Computed values

Task: estimate the HSE06@PBE result for the (010) face of M'-type yttrium orthotantalate (5.4 Å thick film).
Answer: calculated bandgap 6.6 eV
Experiment gives YTaO4 (P2/c) an optical gap of 5.1 eV (at an unstated temperature, from absorption and luminescence, on a powder).

Q: What does PET-MAD-S 1.6+D3(BJ) (machine-learned potential) give for a neutral vacancy on the nitrogen sublattice (site 2 of 4) in TaNb5N6 (space group Pmm2) (supercell size: 24 atoms, reference: pure elements)?
A: The ΔEf is 3.7 eV.

Task: estimate the DFT-LDA result for the (100) face of α-moly disilicide (space group I4/mmm) (8.0 Å thick film).
Answer: workfunction 5.1 eV
Experiment gives MoSi2 (I4/mmm) a work function of 4.73 eV.

Task: estimate the GGA-PBEsol result for In substituting for Ba in Ba2NbZrO6 (space group P4/mmm) (1 in 8).
Answer: lattice parameter along the a axis 4.131 Å, unit-cell parameter c 8.265 Å, average bond length at the dopant site (12 nearest neighbors) 2.985 Å and relative variation of the volume per atom -0.401 %

Task: estimate the GGA-PBE result for the (110) face of ordered In0.5Al0.5As0.5Sb0.5 (space group P2221) (4.4 Å thick film).
Answer: ionisation energy 5.2 eV

Task: estimate the GGA-PBE result for Cs2AgGaF6 (space group Fm-3m).
Answer: lattice parameter along the a axis 8.971 Å, mass density 5.127 g/cm³, average distance from each atom to its closest neighbor 2.255 Å and minimum interatomic distance 1.950 Å

Q: What does GGA-PBEsol give for ZnWO4 (space group P2/c)?
A: The mean atomic volume is 11 A^3/atom.
In experiments on it, the volume is 11.03 Å³/atom (diffraction).

Q: What does PBE+D3(BJ) give for a 2D form of platinum(IV) sulfide (space group P-3m1) (3 ML)?
A: The average distance from each atom to its closest neighbor is 2.389 Å, the out-of-plane distance between the outermost atoms is 11.92 Å and the average interlayer distance d is 4.733 Å.

Q: What does HSE06@PBE give for a 2D form of GeBi2Te4 (biaxial strain ε∥ = +3%) (remark: doubtful: the step to a band edge, which was taken from another method's bands, may not hold here)?
A: The ionisation energy is 5.0 eV.

Task: estimate the GGA-PBEsol result for the (11-20) face of TlGaPAs (space group P3m1) (10.2 Å thick film).
Answer: γ_surf 0.3 J/m2

Task: estimate the r²SCAN result for a neutral N vacancy in Li4NF (space group I41/a) (24-atom cell).
Answer: net spin magnetization integrated over the cell 1 μ_B and maximum atom-resolved spin moment 0.029 μ_B

Q: What does r²SCAN give for the (11-20) face of PtAg3Cu4 (space group R3m) (4.1 Å thick film)?
A: The workfunction is 4.5 eV.